ScZrBi (I4/mmm, tetragonal) was studied in r2SCAN+SOC, where its ΔHf equals -0.56 eV per atom.
Fe₂CoNi₅ (P2/m, monoclinic) was studied in EAM (force field), where its average volume per atom equals 11.1 Å³ per atom.
BeCd₂O₃ (Imm2, orthorhombic) was studied in DFT (PBEsol), where its ΔHf equals -1.49 eV per atom.
Within MACE-MPA-0 (machine-learned potential), V₂GaC (R3m, rhombohedral) is found to have a G_VRH of 83.54 GPa, a Young's modulus (Voigt–Reuss–Hill average) of 214.1 GPa, a c11 of 307.1 GPa, a c12 of 113.8 GPa, a c13 of 115.8 GPa and a c33 of 197.6 GPa.
hexagonal Li3P (P63/mmc) (at 3 GPa) was studied in DFT (LDA), where its calculated lowest direct bandgap equals 1.931 eV.
Ga₇Al (P-6m2, hexagonal) was studied in WC (remark: doubtful: it includes the strain energy of another functional's geometry), where its ΔHf equals 0.02 eV per atom.
Zn₂PbO₄ (Cmmm, orthorhombic) was studied in DFT (PBEsol), where its ΔHf equals -1.23 eV per atom.
SrAuSb (Amm2, orthorhombic) was studied in SOGGA11, where its average volume per atom equals 30.3 Å³ per atom. Measurements on SrAuSb (P63/mmc) find a volume of 27.40 Å³/atom (diffraction).
CaAuLi (Imm2, orthorhombic) (under an applied pressure of 4.5 GPa) was studied in DFT (r2SCAN), where its maximum distance from Li to its first-shell neighbors equals 3.249 Å and its volumetric strain equals -8.492 %.
Cs2PdH4 (P42/mnm) was studied in DFT (r2SCAN), where its total (electronic + ionic) dielectric constant equals 5.8.
Hf₂CrAuC (P4/mmm, tetragonal) (under an applied pressure of 4 GPa) was studied in SevenNet-0 (machine-learned potential), where its lowest zone-center optical phonon frequency (negative if imaginary) equals -65.78 cm-1.
Ta₂PtPd (Cmmm, orthorhombic) (under biaxial strain of +1.5% in the (001) plane) was studied in HSEsol (remark: without LO-TO splitting), where its highest Γ-point phonon frequency equals 198 cm-1.
MoSi2-type Au₂Al ((001) biaxial strain, ε∥ = +1%, ε⊥ = 0) was studied in DFT (r2SCAN), where its average distance from each atom to its closest neighbor equals 2.755 Å, its minimum first-shell distance around Al equals 2.757 Å and its maximum distance from Al to its first-shell neighbors equals 3.378 Å.
Within DFT (r2SCAN), GaSbO4 (C2/m) (on the lattice of ScSbO4) (remark: without LO-TO splitting) is found to have a highest Γ-point phonon frequency of 819 cm-1.
FrFeF6 (R-3) was studied in SCAN+rVV10 (remark: doubtful), where its hole eff. mass (directional harmonic avg.) equals 4.916 mₑ.
YSc2InN (P4/mmm) (+1.5% uniaxial strain along [110]) was studied in DFT (LDA), where its average volume per atom equals 18.3 Å³ per atom.